{"formula": "CdZnSe2", "sg": "P3m1", "case": "at 2 GPa", "xc": "Stillinger-Weber (force field)", "volume [Å3/atom]": 24.3}
{"formula": "Al5PAs4", "sg": "I-4", "case": "-3% biaxial strain in the (001) plane", "xc": "PET-OMat-S+D3(BJ) (machine-learned potential)", "volume [Å3/atom]": 21.5}
{"formula": "trigonal ordered CdSe0.5Te0.5", "sg": "P3m1, No. 156", "xc": "LDA", "volume [Å3/atom]": 29.7}
{"formula": "monoclinic ordered HfTa0.5Nb0.5C2", "sg": "P2/m, No. 10", "xc": "PET-MAD-S 1.6 (machine-learned potential)", "volume [Å3/atom]": 11.7}
{"formula": "In2AuCl3", "sg": "P-3m1", "xc": "PBEsol", "volume [Å3/atom]": 26.2}
{"formula": "SrMg4Zr", "sg": "P-6m2", "xc": "LDA", "volume [Å3/atom]": 24.8}
{"formula": "trigonal TaVC", "sg": "P3m1, No. 156", "xc": "r²SCAN", "volume [Å3/atom]": 12.4}
{"formula": "ε-TaN", "sg": "P-62m, No. 189", "case": "(0001) in-plane biaxial strain of -3%", "xc": "LDA", "volume [Å3/atom]": 10.5, "experimental value": "unstrained TaN (P-62m): volume = 11.34 Å³/atom (diffraction)"}
{"formula": "orthorhombic Ni2GaBi", "sg": "Pmn2_1, No. 31", "case": "(001) in-plane biaxial strain of -1.6%", "xc": "PBE", "volume [Å3/atom]": 16.2}
{"formula": "tetragonal CuInSn", "sg": "I4mm, No. 107", "xc": "PBE+D3(BJ)", "volume [Å3/atom]": 20.4}
{"formula": "trigonal HfSeS", "sg": "P-3m1, No. 164", "case": "(0001) in-plane biaxial strain of -3%", "xc": "PET-OMat-S+D3(BJ) (machine-learned potential)", "volume [Å3/atom]": 21.8}
{"formula": "GaB3N3P", "sg": "Pmm2", "xc": "revPBE+D3(BJ)", "volume [Å3/atom]": 11.2}
{"formula": "hexagonal W6ZnSiSe6", "sg": "P-6, No. 174", "case": "pressurized to 9 GPa", "xc": "PBE", "volume [Å3/atom]": 17.0}
{"formula": "orthorhombic La4BiSb", "sg": "Cmcm, No. 63", "xc": "PBE", "volume [Å3/atom]": 33.7}
{"formula": "4H-ZnS", "case": "(0001) in-plane biaxial strain of +3%", "xc": "Stillinger-Weber (force field)", "volume [Å3/atom]": 20.3, "experimental value": "unstrained ZnS (4-layer polytype, P63mc): volume = 19.81 Å³/atom (diffraction)"}
{"formula": "monoclinic ordered Cd0.625Hg0.375Te", "sg": "Pm, No. 6", "case": "46% unlike-species pairs, Pm ordering", "xc": "PET-OMat-S (machine-learned potential)", "volume [Å3/atom]": 36.6}
{"formula": "tetragonal CrN", "sg": "I4/mmm, No. 139", "xc": "SevenNet-l3i5 (machine-learned potential)", "volume [Å3/atom]": 9.0, "experimental value": "CrN (Fm-3m): volume = 8.92 Å³/atom (diffraction)"}
{"formula": "monoclinic Sb3AgSn", "sg": "Cm, No. 8", "xc": "PBE", "volume [Å3/atom]": 26.3}
{"formula": "trigonal Pb6O", "sg": "P-31c, No. 163", "case": "(0001) in-plane biaxial strain of -1%", "xc": "PBE", "volume [Å3/atom]": 28.8}
{"formula": "cubic Co3NiFe4", "sg": "Im-3m, No. 229", "case": "-4.5% uniaxial deformation along [001]", "xc": "MACE-MPA-0 (machine-learned potential)", "volume [Å3/atom]": 11.5}
{"formula": "epsilon-FeSi", "sg": "P2_13, No. 198", "case": "(111) in-plane biaxial strain of +2%", "xc": "PBE", "volume [Å3/atom]": 11.3}
{"formula": "orthorhombic ordered Ge0.5Si0.5O2", "sg": "Cmmm, No. 65", "case": "(100) in-plane biaxial strain of -0.5%", "xc": "PET-OMAD-S (machine-learned potential)", "volume [Å3/atom]": 8.5}
{"formula": "orthorhombic MnFe3", "sg": "Pmm2, No. 25", "case": "(010) in-plane biaxial strain of -1.6%", "xc": "PW91", "volume [Å3/atom]": 10.0}
{"formula": "monoclinic ordered Sc0.5Al0.5N", "sg": "Cm, No. 8", "xc": "r²SCAN", "volume [Å3/atom]": 12.2}
{"formula": "trigonal PtSSe", "sg": "P3m1, No. 156", "case": "40% unlike-species pairs, P3m1 ordering", "xc": "rev-vdW-DF2", "remark": "doubtful: it relaxed to a cell whose proportions differ from the given one's by over 8%", "volume [Å3/atom]": 20.2}
{"formula": "monoclinic ordered Ga0.5Al1.5O3", "sg": "Cm, No. 8", "case": "+1.6% uniaxial deformation along [001]", "xc": "SevenNet-l3i5 (machine-learned potential)", "volume [Å3/atom]": 10.1}
{"formula": "tetragonal ordered SrHf0.5Ti0.5O3", "sg": "I4/m, No. 87", "case": "(001) in-plane biaxial strain of -1.5%", "xc": "MACE-MPA-0 (machine-learned potential)", "volume [Å3/atom]": 12.8}
{"formula": "Co4B3", "sg": "C2/c", "case": "+0.5% uniaxial strain along [001]", "xc": "PET-OMat-S (machine-learned potential)", "volume [Å3/atom]": 8.3}
{"formula": "delta-VN", "xc": "GFN1-xTB (tight binding)", "volume [Å3/atom]": 8.3, "experimental value": "volume = 8.79 Å³/atom (diffraction)"}
{"formula": "monoclinic PtVGeSi", "sg": "Pm, No. 6", "case": "(001) in-plane biaxial strain of +3%", "xc": "PET-OMat-S (machine-learned potential)", "volume [Å3/atom]": 15.7}
{"formula": "LiAuPbAl", "sg": "F-43m", "xc": "PET-OMat-S (machine-learned potential)", "volume [Å3/atom]": 21.2}
{"formula": "trigonal GaIn2PAs2", "sg": "P3m1, No. 156", "xc": "LDA", "volume [Å3/atom]": 25.2}